Calculated properties

Mo7W (space group Im-3m) (-3% uniaxial strain along [001]) was studied in EAM (force field), where its atomic volume equals 15.5 A^3/atom.
Within DFT-r2SCAN, Ta₂Nb₃C₅ (space group #166) is found to have a D_calc of 10.38 g/cm3, a mean nearest-neighbour distance of 2.230 Å, a lattice parameter a of 3.164 Å, a c of 38.79 Å and an avg. NN distance at the C site (6 neighbors) of 2.238 Å.
Sc₃SbSe₃Te₃ (space group #8) was studied in SevenNet-l3i5 (machine-learned potential), where its Hill-averaged shear modulus GH equals 6.70 GPa, its E_VRH equals 16.68 GPa, its Poisson's ratio (Voigt–Reuss–Hill average) equals 0.244, its longitudinal sound speed in the polycrystalline material equals 2.050 km/s, its transverse acoustic velocity vT in polycrystalline form equals 1.193 km/s and its Debye temperature from elastic constants equals 125.6 K.
Within DFT-PBEsol, Ge₃SiO₈ (space group #12) (-2.4% uniaxial strain along [100]) is found to have an atomic volume of 8.9 A^3/atom.
Within MACE-MPA-0 (machine-learned potential), MgCd₂HgSe₄ (space group #25) is found to have an incompressibility of 40 GPa.
Within DFT-r2SCAN, CoB (space group #62) (at 2.5 GPa) is found to have an atomic volume of 7.5 A^3/atom. When CoB (Pnma) at ambient pressure is measured, the volume is 7.86 Å³/atom (diffraction).
Sc₃AlIn₂N₆ (space group #157) (on the lattice of Ga3AlIn2N6) was studied in DFT-PBEsol (remark: doubtful), where its reciprocal of the direction-averaged inverse hole effective mass equals 1.592 m_0.
Within DFT-PBEsol, PdNi (space group R-3m) (+1.5% biaxial strain in the (0001) plane) is found to have a net magnetic moment μ of 0.50 μB/atom.
PbTi₂SnSe₆ (space group #123) was studied in LAK (remark: doubtful: it includes the strain energy of another functional's geometry), where its ΔEf equals -0.51 eV atom⁻¹.
Within DFT-r2SCAN, CuNi₃ (space group #221) (at 6 GPa) (remark: doubtful) is found to have a D(E) averaged from about 0.2 eV below to about 0.2 eV above EF of 0.867 states/eV per atom and a spin polarization P close to the Fermi level of -63.81 %.
Within PBE+U, Rb2Mn3SnF12 (space group R-3m) is found to have a ΔEf of -2.96 eV atom⁻¹.
L10 FePt (space group P4/mmm) (at 5 GPa) was studied in DFT-PBE, where its change in cell volume equals -2.300 %.
Within revPBE, GaAlSb₂ (space group #12) (remark: doubtful: it includes the strain energy of another functional's geometry) is found to have a ΔEf of 0.05 eV atom⁻¹.
Within MACE-MPA-0 (machine-learned potential), Mn₂Ni₄ZnGe (space group #12) (remark: without LO-TO splitting) is found to have a highest Γ-point phonon frequency of 247 cm⁻¹.
Cd3Se2Te (space group Immm) was studied in DFT-HSE06, where its theoretical band-gap energy equals 0.00 eV.
TaMnZnAl9 (space group P-6m2) was studied in DFT-PBE, where its net magnetic moment μ equals 0.15 μB/atom.
B2 ZrRu (space group Pm-3m) was studied in DFT-PBEsol, where its D(E) averaged from about 0.2 eV below to about 0.2 eV above EF equals 0.304 states/eV per atom, its average Fermi velocity equals 6.464 10⁵ m/s, its intraband plasma frequency ωp (isotropic average) equals 4.938 eV and its (ρλ)_avg over directions equals 15.87 10⁻¹⁶ Ω m².
CdZnW₂O₈ (space group #3) (+4.5% shear strain between [001] and [010]) was studied in DFT-PBEsol (remark: doubtful), where its reciprocal of the direction-averaged inverse hole effective mass equals 1.107 m_0.
Au₇Ag (space group #47) (+1.5% uniaxial strain along [001], other dimensions held) was studied in DFT-PBEsol, where its electronic DOS g(EF) equals 0.303 states/eV per atom.
Within SCAN, HfNbW₂Si₄ (space group #25) (remark: doubtful: it includes the strain energy of another functional's geometry) is found to have a ΔEf of -0.13 eV atom⁻¹.
Within GFN1-xTB (tight binding), Sn₆O (space group #162) (remark: doubtful: it relaxed to a cell whose proportions differ from the given one's by over 8%) is found to have a lowest zone-center optical phonon frequency (negative if imaginary) of -83.02 cm⁻¹.
In3Ga2AlN6 (space group Cm) (at 8 GPa) was studied in DFT-PBE, where its maximum first-shell bond length around aluminum equals 1.971 Å and its change in cell volume equals -4.847 %.
Within GFN1-xTB (tight binding), TiMoS4 (space group P-6m2) (remark: doubtful: it relaxed to a cell whose proportions differ from the given one's by over 8%) is found to have an atomic volume of 17.6 A^3/atom.
Cd₃S₂Se (space group #44) was studied in revPBE+D3, where its incompressibility equals 55 GPa.
hexagonal BN (-2% biaxial strain in the (0001) plane) was studied in rev-vdW-DF2 (remark: doubtful), where its reciprocal of the direction-averaged inverse hole effective mass equals 0.903 m_0.
B₄N₃P (space group #8) (-0.75% biaxial strain in the (001) plane) was studied in optB88-vdW, where its reciprocal of the direction-averaged inverse hole effective mass equals 0.356 m_0.
Within DFT (LDA), tetragonal SiS2 (space group I-42d) (remark: without LO-TO splitting) is found to have a highest Γ-point phonon frequency of 545 cm⁻¹. As measured, SiS2 (bulk chain structure of edge-sharing tetrahedra, Ibam) has a highest zone-centre phonon of 630 cm⁻¹ (Raman).
KS (space group #194) was studied in DFT-PBEsol, where its theoretical band-gap energy equals 1.56 eV.
Cs₂TlInF₆ (space group #225) was studied in DFT-r2SCAN, where its atomic volume equals 21.1 A^3/atom.
In₄GaSb₅ (space group #160) was studied in LAK (remark: doubtful: it includes the strain energy of another functional's geometry), where its ΔEf equals -0.31 eV atom⁻¹.
Within DFT-PBE, CTi2O6 (space group C222) is found to have an atomic volume of 15.4 A^3/atom.
Within DFT-PBE, In4PAsSb2 (space group R3m) (+2% biaxial strain in the (0001) plane, other dimensions held) (remark: doubtful) is found to have a D(E) averaged from about 0.2 eV below to about 0.2 eV above EF of 0.056 states/eV per atom.